DFT results

crystal, symmetry, case, observed, method, remark, result
ZrMo₃Se₆Te₂, P3m1, -, -, r²SCAN+rVV10, -, E_form -0.62 eV/atom
Ta₃B₂ (tantalum boride), P4/mbm, -4.5% equibiaxial strain in (110), -, rSCAN, -, density of states N(E) averaged over approximately EF ± 0.2 eV 0.257 states/eV per atom
C₂H₃N₅O₂, P2₁2₁2₁, -, -, rVV10, doubtful, direction-averaged hole mass mh (harmonic mean) 5.011 mₑ
intermetallic Sc₃Fe₂Au, P4/mmm, -, -, PET-OMat-S (machine-learned potential), without LO-TO splitting, top zone-centre optical mode 273 cm^-1
dimanganese boride (Mn₂B), I4/mcm, uniaxial [100] strain of +1.5%, unstrained Mn2B (I4/mcm): volume = 9.29 Å³/atom (diffraction), BEEF-vdW, -, V/N 8.8 Å³ per atom
LiLu₂OsO₆ (lithium lutetium osmium oxide), P2₁/c, -, -, SevenNet-0 (machine-learned potential), -, bulk modulus B0 94 GPa
Cu₂CdSiS₄, I4̄2m, -, "Cu2CdSiS4 (wurtz-stannite, Pmn21): density = 4.258 g/cm³ (300 K, X-ray)", r2SCAN, -, unit-cell parameter a 5.457 Å; c-axis length 10.25 Å; density ρ 4.306 g/cc; ⟨dNN⟩ 2.236 Å
intermetallic MoNi₃, P6₃/mmc, -, -, HSE06, -, transverse wave speed cT in a polycrystalline solid 3.120 km/s; elastic Debye temperature θD 461.7 K
intermetallic W₂Ru, Cmcm, -, -, HSE06, -, density of states N(E) averaged over approximately EF ± 0.2 eV 0.625 states/eV per atom
NbMo₂S₃Se₃, P3m1, -, -, rev-vdW-DF2, -, density of states N(E) averaged over approximately EF ± 0.2 eV 0.316 states/eV per atom
Sr2NiAuAl4, Amm2, -, -, r2SCAN, -, E_form -0.52 eV/atom
TlCuSe, P63/mmc, on the lattice of KCuSe, "TlCuSe (P4/nmm): band gap = 0.56 eV (polycrystal, doped, Arrhenius fit of Hall carrier density)", PBEsol, -, computed energy band gap 0.00 eV
NaSbTe₂, R3m, -, -, PBEsol, doubtful, static dielectric constant 43.1
Hf2RhPd3, P4mm, -, -, r2SCAN, -, E_form -0.79 eV/atom
Ir₄As₄TeS₃, R3, -, -, PBEsol, -, second-order elastic constant C13 112.7 GPa; second-order elastic constant C33 276.3 GPa; second-order elastic constant C44 125.2 GPa; median photon energy of the optical transitions 3.778 eV; ν (Hill average) 0.248; longitudinal sound speed in the polycrystalline material 5.542 km/s
WReSeS₃, -, "two-dimensional (2D) nanosheet, uniaxial strain of +2% parallel to the shortest primitive vector", -, r2SCAN, -, density of states N(E) averaged over approximately EF ± 0.2 eV 0.545 states/eV per atom; strain energy per atom 1.980 meV atom⁻¹; 2D uniaxial stress σ (positive in tension) 0.738 N/m
HfZr2PdNi3Sb4, Pm, +0.8% biaxial strain in the (001) plane, -, r2SCAN, -, "density of states N(E) averaged over approximately EF ± 0.4 eV 0.445 states/eV per atom; strain energy per atom 1.168 meV atom⁻¹; average in-plane normal stress (+ tensile, − compressive) 1.232 GPa"
AuInS₂ (gold indium sulfide), P4₂/m, -, -, M05-2X, -, computed smallest direct gap 6.700 eV
intermetallic VFe₂Pd₆, Fmmm, -, -, PBEsol, doubtful, unit-cell parameter a 3.834 Å; b 11.21 Å; c-axis length 11.49 Å; density ρ 10.77 g/cc; ⟨dNN⟩ 2.605 Å; minimum distance from Pd to its nearest neighbors 2.602 Å
Y₂Zr₂S₇ (yttrium zirconium sulfide), C2/m, -, -, SCAN0, -, computed energy band gap 3.47 eV
SrTe₃ (strontium telluride), P4̄2₁m, -, -, GAM, -, second-order elastic constant C13 5.37 GPa; second-order elastic constant C33 31.14 GPa; second-order elastic constant C44 3.96 GPa; ν (Hill average) 0.323; longitudinal sound speed in the polycrystalline material 2.309 km/s; transverse wave speed cT in a polycrystalline solid 1.181 km/s
Al₂Zr₂Se₃S₃, Pm, fixed Sc₂Zr₂Se₃S₃ cell, -, LDA, -, density of states N(E) averaged over approximately EF ± 0.2 eV 0.367 states/eV per atom
K₃Tl₂AuO₂Te, P4̄m2, -, -, PBEsol, -, effective mass of electrons 0.60 mₑ
C3NH5Cl, -, sheet, -, HSE06, without LO-TO splitting, top zone-centre optical mode 3215 cm^-1
NpNi₂Ge₂ (neptunium nickel germanide), P4/mmm, uniaxial [001] strain of +1%, -, SevenNet-l3i5 (machine-learned potential), -, V/N 16.3 Å³ per atom
Ti₂VRuN₄ (titanium vanadium ruthenium nitride), P6̄m2, -, -, MS-PBEl, -, E_form -0.71 eV/atom
intermetallic Pd₂AuIn₄, C2/m, -, -, SevenNet-l3i5 (machine-learned potential), without LO-TO splitting, top zone-centre optical mode 154 cm^-1
Ti₅C₄O, R3̄m, -, -, HSE06, -, computed energy band gap 0.00 eV
L21 ZrCo₂Ga, -, "+2% (001) biaxial strain, out-of-plane dimension fixed", -, PBEsol+SOC, -, density of states N(E) averaged over approximately EF ± 0.2 eV 0.477 states/eV per atom; largest on-site spin moment 0.581 Bohr magnetons; maximum absolute local orbital moment 0.022 Bohr magnetons
YCuZnIn2, I4mm, -, -, r²SCAN+rVV10, doubtful: it includes the strain energy of another functional's geometry, E_form -0.38 eV/atom
ScSbTe3, Cmc21, -, -, evGW0@r²SCAN, -, computed smallest direct gap 1.744 eV
Co6PtPd, Fm-3m, -, -, v2-sregTM, -, total magnetic moment per atom 1.42 μB/atom